Simulation summary

* ZnV2O4 [R3m], spins ferromagnetic: MS1 (remark: doubtful: it includes the strain energy of another functional's geometry) enthalpy of formation -2.1 eV per atom
* Cs2O [Pnnm]: SCAN enthalpy of formation -1.1 eV per atom [experimental value: Cs2O (R-3m): formation enthalpy -82.7 kcal/mol (298 K)]
* AuTaCl6 [R-3]: rSCAN (remark: doubtful: it includes the strain energy of another functional's geometry) enthalpy of formation -1.2 eV per atom
* Fe8Sn [I4/mmm, no. 139]: PET-OMat-S (machine-learned potential) enthalpy of formation 0.1 eV per atom
* Hf2TiSe6 [C2/m]: SOGGA (remark: doubtful: it includes the strain energy of another functional's geometry) enthalpy of formation -1.2 eV per atom
* Pd4Zn3Al [I4/mmm, no. 139]: N12 enthalpy of formation -0.7 eV per atom
* CaAg2 [P6/mmm, no. 191]: MS2 enthalpy of formation -0.2 eV per atom [experimental value: CaAg2 (KHg2 type, Imma): formation enthalpy -72.31 kJ/mol, or -0.2498 eV/atom (solution calorimetry)]
* Cu3Rh2PtNi2 [Cm, no. 8]: HSE06 (remark: doubtful: it includes the strain energy of another functional's geometry) enthalpy of formation -0.1 eV per atom
* Pb3Zn4Te7 [Cm, no. 8]: WC (remark: doubtful: it includes the strain energy of another functional's geometry) enthalpy of formation -0.2 eV per atom
* Pb2Hg2SSe3 [R3m, no. 160]: r2SCAN enthalpy of formation -0.3 eV per atom
* zirconium diiodide (ZrI2) [P-3m1, no. 164]: PET-MAD-S 1.6 (machine-learned potential) (remark: doubtful: it includes the strain energy of another functional's geometry) enthalpy of formation -1.1 eV per atom [experimental value: ZrI2 (phase not stated): formation enthalpy -62 kcal/mol (298 K)]
* MgAl2GeN4 [I-42m, no. 121]: RPA@r2SCAN enthalpy of formation -1.1 eV per atom